We ran PET-OMAD-S+D3(BJ) (machine-learned potential) on orthorhombic AlN₄Sc₂Y (#66) and found that its average volume per atom is 11.1 A^3/atom. When HfTiO4 (P21) (-1% uniaxial strain along [100]) is calculated with DFT (PBE) (remark: doubtful), the average electron effective mass is 2.10 m₀. When Al2TaNbO8 (Cm) (+1.5% biaxial strain in the (001) plane) is calculated with HSE06@PBE, the theoretical direct gap Eg,dir is 5.813 eV. We ran DFT (PBE) on LiNiVO4 (Cmcm) (+5.4% shear strain between [010] and [100]) (remark: doubtful) and found that its theoretical band gap is 0.93 eV. We ran PET-OMat-S (machine-learned potential) on ZrSi7C8 (P3m1) and found that its lowest optical phonon frequency at Γ (imaginary shown as negative) is 34.86 cm⁻¹. When TaNbTe5 (Pm) is calculated with DFT-LDA, the mean density of states in a window of roughly ±0.2 eV centred on EF is 0.731 states/eV per atom. We ran DFT (PBEsol) on ZrGe3O8 (Cm) and found that its average volume per atom is 12.1 A^3/atom. When wurtzstannite Ag₂S₄SnZn is calculated with DFT (PBE) (remark: doubtful: it includes the strain energy of another functional's geometry), the formation energy is -0.38 eV atom⁻¹. We ran r2SCAN meta-GGA on c-BN (remark: doubtful: it includes the strain energy of another functional's geometry) and found that its energy relative to the P6̄m2 phase is 72.71 meV per atom. We ran rev-vdW-DF2 on monoclinic CoCuTe₃ (#12) (+1% biaxial strain parallel to (001)) and found that its average volume per atom is 22.2 A^3/atom. We ran DFT (PBEsol) on monoclinic Ag₂In₂Si (#8) (8 GPa) and found that its lattice parameter a is 9.393 Å, its length of lattice vector b is 4.072 Å, its c-axis lattice parameter is 6.600 Å, its mass density is 8.870 g/cc, its mean NN distance is 2.826 Å and its smallest first-neighbour distance of indium is 2.844 Å. When monoclinic GeHf₂O₈Sn (#8) is calculated with r2SCAN meta-GGA, the mass density is 6.952 g/cc, the mean NN distance is 1.917 Å, the lattice parameter a is 12.62 Å, the length of lattice vector b is 3.919 Å, the c-axis lattice parameter is 6.807 Å and the β (conventional cell) is 106.3 deg. When tetragonal AgB₂CoGd (#119) (16 GPa) is calculated with DFT (PBEsol), the (V − V0)/V0 is -7.840 %. We ran DFT-LDA on orthorhombic OSrTeZn (#63) and found that its theoretical direct gap Eg,dir is 1.184 eV. When tetragonal BCrMn₂Si (#140) is calculated with DFT (PBE), the magnetization M is 0.80 μB per atom. When monoclinic Al₂GaInN₄ (#6) is calculated with rSCAN, the theoretical band gap is 2.03 eV. When LiPbSi (P63/mmc) is calculated with r2SCAN meta-GGA (remark: without LO-TO splitting), the highest optical phonon frequency at Γ is 307 cm⁻¹. When Cd2SbBr (R-3m) is calculated with r2SCAN meta-GGA, the formation energy is -0.36 eV atom⁻¹. When tetragonal ordered AlAs₀.₅P₀.₅ (#115) (under uniaxial strain of -1.5% in the [001] direction) is calculated with DFT (PBE), the average volume per atom is 22.3 A^3/atom. When tetragonal Ca₂O₆TaTi (#123) (cell parameters taken from Sr₂TiTaO₆) is calculated with DFT (PBE), the mean density of states in a window of roughly ±0.2 eV centred on EF is 0.226 states/eV per atom. We ran HSE06@PBE on antifluorite Rb2Se (Fm-3m) (at 1 GPa) and found that its theoretical band gap is 2.76 eV. In the lab, Si (Fd-3m) shows a band gap of 1.12 eV (cubic, 298 K). When diamond cubic Si is calculated with HSE03, the theoretical band gap is 1.01 eV. When a sheet of SnGe3Se4 (+0.8% biaxial strain in its plane) is calculated with DFT (PBE), the hole conductivity effective mass (directional harmonic mean) is 0.251 m₀, the strain energy per atom is 0.741 meV per atom and the avg. in-plane σ2D (tension > 0) is 0.381 N/m. Experiment gives unstrained CaMnBi2 (P4/nmm) an ordered moment of 3.68 μB (single crystal, for Mn, 50 K, single-crystal neutron diffraction). We ran DFT (PBEsol) on CaMnBi2 (I-4m2) (+3% uniaxial strain along [100]) and found that its maximum local spin moment is 3.641 μ_B, its strain energy per atom is 4.535 meV per atom and its uniaxial tensile stress (negative in compression) is 1.966 GPa. When rhombohedral AlCTaTi (#160) (cell parameters taken from TiTaCSi) is calculated with SCAN, the mean density of states in a window of roughly ±0.2 eV centred on EF is 0.339 states/eV per atom and the average vF is 4.005 10⁵ m/s. Measurements on MnTe (hexagonal, P63/mmc) find a Debye temperature of 160 K. We ran DFT (PBEsol) on hexagonal MnTe (#194) and found that its Debye temperature from elastic constants is 234.7 K. When an isolated sheet of Sb₂Te₃ is calculated with HSEsol, the E_vac − E_VBM is 5.42 eV. Experiment gives FNa (Fm-3m) a band gap of 11.5 eV. We ran GW (G0W0@PBE) on rock-salt FNa and found that its theoretical direct gap Eg,dir is 10.85 eV. We ran PET-OMAD-S (machine-learned potential) on trigonal ordered Cd₀.₅Zn₀.₅Se (#156) and found that its average volume per atom is 25.2 A^3/atom. When tetragonal Dy₉Fe₂P₄ (#127) is calculated with DFT (PBE), the average volume per atom is 22.0 A^3/atom. When tetragonal Al₂Mg (#139) (4 GPa) is calculated with PET-OMat-S (machine-learned potential) (remark: without LO-TO splitting), the highest optical phonon frequency at Γ is 290 cm⁻¹. We ran HSE06@PBE on MgBe2P2 (P-3m1) (on the lattice of MgBe2As2) and found that its theoretical direct gap Eg,dir is 3.440 eV.